Relaxed structures from a DFT study of α-Ga2O3 (R-3c) with In on 6.25% of the Ga sites (2.6×10²¹ cm⁻³); periodic array of neutral dopants, at the undoped r2SCAN lattice

They can include metastable forms, forms that only their symmetry keeps from distorting, and reference structures, such as a clean host or a free molecule. Many lattices were held, and may come from another functional.

A doped cell (Ga15InO24), relaxed in r2SCAN on the undoped crystal's lattice:
{"group": "R3", "cell": {"a": 9.971, "c": 13.444}, "sites": [["Ga", "3a", 0, 0, 0.1447], ["Ga", "3a", 0, 0, 0.3545], ["Ga", "3a", 0, 0, 0.6438], ["Ga", "9b", 0.0003, 0.4999, 0.8561], ["Ga", "9b", 0.0007, 0.4991, 0.3558], ["Ga", "9b", 0.0048, 0.5027, 0.1446], ["Ga", "9b", 0.1685, 0.8307, 0.9797], ["In", "3a", 0, 0, 0.8612], ["O", "9b", 0.0017, 0.1512, 0.2501], ["O", "9b", 0.0135, 0.1783, 0.5825], ["O", "9b", 0.015, 0.8342, 0.0821], ["O", "9b", 0.0154, 0.68, 0.5816], ["O", "9b", 0.0156, 0.3346, 0.085], ["O", "9b", 0.1526, 0.4698, 0.5865], ["O", "9b", 0.1584, 0.1548, 0.7463], ["O", "9b", 0.1685, 0.6832, 0.0828]]}
